r²SCAN run on monoclinic Hg7NiOF (C2/m) finished: net magnetization = 0.00 Bohr magnetons per atom
PBE0 run on tetragonal LuLF finished: calculated smallest valence-to-conduction band separation at the same k-point = 10.78 eV, D_calc = 6.14 g/cm³, energy above the lowest-energy combination of other phases = -37 meV/atom [expt.: band gap = 10.4 eV (scheelite, single crystal), density = 6.15 g/cm³]
r²SCAN run on orthorhombic Cu2BaSiP3 (Ama2) finished: net magnetization = 0.00 Bohr magnetons per atom
r2SCAN+rVV10 run on hexagonal SnRhY (P-62m) finished: V/N = 20.7 Å³/atom
r²SCAN run on tetragonal SnAuBaGe2 (I4mm) finished: ΔEf = -0.49 eV atom⁻¹
r2SCAN+rVV10 run on monoclinic SrV2O6 (strontium metavanadate) (C2/m) finished: D_calc = 4.45 g/cm³, energy above the lowest-energy combination of other phases = 70 meV/atom, E_coh per atom = 6.01 eV atom⁻¹
r2SCAN+rVV10 run on trigonal Mg4S3Br2 (P-3m1) finished: V/N = 20.3 Å³/atom
GGA-PBE run on monoclinic Pd8RhAs (C2/m) finished: D_calc = 11.19 g/cm³, energy above the lowest-energy combination of other phases = 36 meV/atom, E_coh per atom = 3.96 eV atom⁻¹, total density of states (TDOS) at EF = 1.54 per eV per atom
r²SCAN run on trigonal Th2GdO5F (P-3m1) (remark: the magnetic order is undecided) finished: net magnetization = 0.78 Bohr magnetons per atom
r²SCAN run on triclinic ReLiF5 (P-1) finished: D_calc = 5.81 g/cm³, energy above the lowest-energy combination of other phases = -4 meV/atom, E_coh per atom = 4.52 eV atom⁻¹
r2SCAN+rVV10 run on cubic K3Sb (Fm-3m) finished: V/N = 36.8 Å³/atom [expt.: volume = 38.29 Å³/atom (diffraction)]
r²SCAN run on Bi2Si2O7 (P-421m), no spin finished: ΔEf = -2.13 eV atom⁻¹
r²SCAN run on Gd2Ta3CN4 (P63/mmc) finished: D_calc = 12.74 g/cm³, energy above the lowest-energy combination of other phases = 75 meV/atom, E_coh per atom = 7.19 eV atom⁻¹, total density of states (TDOS) at EF = 0.35 per eV per atom
GGA-PBE run on K3Pt4Sn4 (I-43m) finished: net magnetization = 0.00 Bohr magnetons per atom
r²SCAN run on tetragonal RhFe4 (I4/m) finished: largest atomic magnetic moment = 2.96 μ_B, magnetization = 2.29 T, absolute value of the spin polarization at EF = 40 %, energy of the lowest non-ferromagnetic order relative to the ferromagnetic state = 120 meV per magnetic atom [expt.: Fe0.8Rh0.2 (alloy): saturation moment per atom = 2.42 μB]
optB86b-vdW run on 2H-NbS2 (P63/mmc) finished: net magnetization = 0.00 Bohr magnetons per atom
r²SCAN run on rhombohedral OsLa2LiO6 (R-3) finished: calculated smallest valence-to-conduction band separation at the same k-point = 1.26 eV
PBEsol+DMFT at 600 K run on β-Mn2V2O7 (C2/m), double counting: following, kelvin: 600 finished: magnetic-ion contribution to the states at the poorer edge of the DMFT gap (0 if there is no gap or a wide band sets it) = 2 %, site-averaged persistent magnetic moment μ_Mn in DMFT = 4.8 μ_B
r2SCAN+U run on orthorhombic NiBO3 (Cmcm) finished: ΔEf = -1.71 eV atom⁻¹
HSE run on hexagonal BiSnCs (P63mc) finished: calculated band gap = 0.27 eV
r²SCAN run on Li2MnReO6 (R3) finished: ΔEf = -2.00 eV atom⁻¹
r2SCAN+U run on Ba2MgMoO6 (P-3m1) finished: net magnetization = 0.00 Bohr magnetons per atom
r²SCAN run on triclinic Na3B5O9 (P1) finished: ΔEf = -2.46 eV atom⁻¹
GGA-PBE run on monoclinic Lu3O6B (P21/m) finished: calculated band gap = 3.73 eV
HSE run on tetragonal Ag2BaS2 (I4/mmm) finished: ΔEf = -0.99 eV atom⁻¹
HSEsol run on tetragonal Cu3PS4 (copper(I) tetrathiophosphate) (I-42m) finished: calculated smallest valence-to-conduction band separation at the same k-point = 2.44 eV, D_calc = 4.29 g/cm³, energy above the lowest-energy combination of other phases = 9 meV/atom
r²SCAN run on cubic Sn2SiS4 (Fd-3m) finished: V/N = 23.7 Å³/atom
GGA-PBE run on tetragonal Ru2NbTi (P4/mmm) finished: net magnetization = 0.00 Bohr magnetons per atom
r²SCAN run on cubic BeFe2O4 (beryllium ferrite) (Fd-3m) finished: D_calc = 4.73 g/cm³, energy above the lowest-energy combination of other phases = 190 meV/atom, E_coh per atom = 5.37 eV atom⁻¹
diffusion Monte Carlo on cohesion (with LDA's fixed nodes, against r2SCAN+rVV10) run on triclinic RbSbS2 (P-1) finished: DMC correction to the cohesive energy = -0.16 eV atom⁻¹
r²SCAN run on BaZrO3 (Pnma) finished: V/N = 15.6 Å³/atom [expt.: BaZrO3 (Pm-3m): volume = 14.73 Å³/atom (diffraction)]
r2SCAN+U run on tetragonal FeBeF4 (I-4) finished: D_calc = 2.31 g/cm³, energy above the lowest-energy combination of other phases = 138 meV/atom